DFT-r2SCAN run on In3AlN2SbP in Cm, No. 8 finished: electronic DOS in a window of about ±0.2 eV centered on the Fermi energy = 0.085 states/eV per atom
HSE06+D3 run on SrCaI4 in P2/m, +2% biaxial strain in the (100) plane (remark: without LO-TO splitting) finished: maximum zone-center phonon frequency (no LO-TO splitting) = 182 1/cm
evGW0@r2SCAN run on GaAl3N4 in P-43m, -0.75% biaxial strain in the (001) plane finished: calculated band gap = 5.1 eV [experiment: GaAl3N4 (alloy, P63mc): band gap = 5.2 eV (film, doped, 295 K, photoluminescence)]
PET-MAD-S 1.6 (machine-learned potential) run on MgHgZnSe3 in P3m1 finished: compression modulus = 50 GPa
MACE-MPA-0 (machine-learned potential) run on Sc2MnAuC in P4/mmm, No. 123 (remark: not the ground state) finished: minimum optical phonon frequency ω_min at the Γ point (imaginary modes negative) = 59.41 1/cm
DFT-r2SCAN run on Ca2Mg4TeS5 in C2/m, No. 12 finished: direction-averaged optical dielectric constant = 5.261, long-wavelength index of refraction (isotropic average) = 2.294
SevenNet-0 (machine-learned potential) run on MgNiP in P-6m2 finished: polycrystalline shear modulus in the Voigt-Reuss-Hill approximation = 30.32 GPa, VRH-averaged elastic modulus E = 84.27 GPa, elastic stiffness constant C11 = 246.9 GPa, elastic stiffness constant C12 = 186.8 GPa, elastic stiffness constant C13 = 73.55 GPa, elastic stiffness constant C33 = 124.9 GPa
DFT (LDA) run on ScAlO3 in P21/m, No. 11 finished: ΔEf = -3.6 eV/atom
SCAN+rVV10 run on LiS8 in P-1, No. 2, at 4.5 GPa finished: electronic DOS in a window of about ±0.2 eV centered on the Fermi energy = 0.226 states/eV per atom
DFT-PBEsol run on IrPt in R-3m, No. 166 finished: calculated band gap = 0.0 eV
GAM run on TiNbRu2 in C2/m finished: electronic DOS in a window of about ±0.4 eV centered on the Fermi energy = 1.132 states/eV per atom
MACE-MPA-0 (machine-learned potential) run on MgTlO6I in P312, No. 149, at 8 GPa finished: atomic volume = 12 Å³ per atom
DFT-PBEsol run on KCuSe in Cmcm, No. 63 finished: ΔEf = -0.6 eV/atom
DD-RSH-CAM run on Sr2TeBr2 in R-3m, No. 166, +2.25% uniaxial strain along [0001], other dimensions held finished: calculated smallest direct gap = 5.119 eV
SevenNet-0 (machine-learned potential) run on Ca3PIBr2 in P4/mmm finished: polycrystalline shear modulus in the Voigt-Reuss-Hill approximation = 19.95 GPa, VRH-averaged elastic modulus E = 51.54 GPa, elastic stiffness constant C11 = 88.14 GPa, elastic stiffness constant C12 = 14.43 GPa, elastic stiffness constant C13 = 18.49 GPa, elastic stiffness constant C33 = 92.00 GPa
DFT-PBEsol run on Zr2AgZn in Pmm2, No. 25 finished: minimum optical phonon frequency ω_min at the Γ point (imaginary modes negative) = 64.11 1/cm, e-ph coupling constant = 0.773, electron MFP at 300 K = 3.268 nm
DFT-r2SCAN run on In3AlAs4 in R3m, No. 160 finished: minimum optical phonon frequency ω_min at the Γ point (imaginary modes negative) = 38.33 1/cm, isotropic average of the lattice thermal conductivity tensor at 300 K = 17.70 W/mK, basal-plane (⊥ c) lattice thermal conductivity at T = 300 K = 20.02 W/mK, directionally averaged lattice thermal conductivity at 300 K without isotope scattering = 17.73 W/mK
rev-vdW-DF2 run on LuTaSe4 in P2/c finished: calculated band gap = 0.5 eV
PET-OMat-S (machine-learned potential) run on CsRbCa2As2 in P4mm, No. 99 finished: atomic volume = 37 Å³ per atom
PET-OMAD-S (machine-learned potential) run on TaNb5As2P4 in Imm2, No. 44, -2% biaxial strain in the (001) plane finished: strain energy Es = 12.52 meV atom⁻¹, average in-plane stress (σxx + σyy)/2 (tensile > 0) = -6.279 GPa
PBEsol+DMFT run on Fe4Cu5 in I4/mmm, No. 139 finished: calculated band gap = 0.0 eV
PET-OMAD-S (machine-learned potential) run on Ca4PbTeSe4 in I4/m, No. 87 finished: compression modulus = 48 GPa
mBJ run on Pb2SiO4 in I4/mmm, No. 139 finished: calculated band gap = 2.4 eV
DFT-HSE06 run on BaScLiSSe2 in Cmcm, No. 63, +1% biaxial strain in the (100) plane finished: calculated band gap = 2.1 eV
DFT (LDA) run on Hf2SiGeO8 in I-4m2, No. 119 (remark: doubtful: it includes the strain energy of another functional's geometry) finished: ΔH_mix relative to HfSiO4 (I41/amd) and HfGeO4 (I41/amd) = 9.065 meV atom⁻¹
PET-OMat-S+D3(BJ) (machine-learned potential) run on Bi2P2Te4IBr3 in Cm, No. 8 finished: atomic volume = 31 Å³ per atom
GFN1-xTB (tight binding) run on PbGe7 in Pmm2, No. 25 finished: minimum optical phonon frequency ω_min at the Γ point (imaginary modes negative) = 31.66 1/cm
DFT-r2SCAN run on Ag10InSn in C2/m, No. 12 finished: length of lattice vector a = 8.493 Å, length of lattice vector b = 8.479 Å, lattice constant c = 6.408 Å, ρ = 10.01 g/cm^3, avg. NN distance rNN = 2.899 Å, angle β between the conventional lattice vectors a and c = 109.3 °
DFT-PBEsol run on Ba2Cl5 in Ibam, No. 72 finished: elastic Debye temperature θD = 231.6 K
DFT-HSE06 run on MgTaRh2 in I4/mmm, No. 139 (remark: doubtful: it includes the strain energy of another functional's geometry) finished: ΔEf = -0.8 eV/atom
DFT-PBEsol run on RbNaTe in P4/nmm, No. 129 finished: electron effective mass m* = 0.21 m₀
WC run on TaIr in Cmcm, No. 63 (remark: doubtful: it includes the strain energy of another functional's geometry) finished: total-energy difference E − E_P4/mmm = 30.03 meV atom⁻¹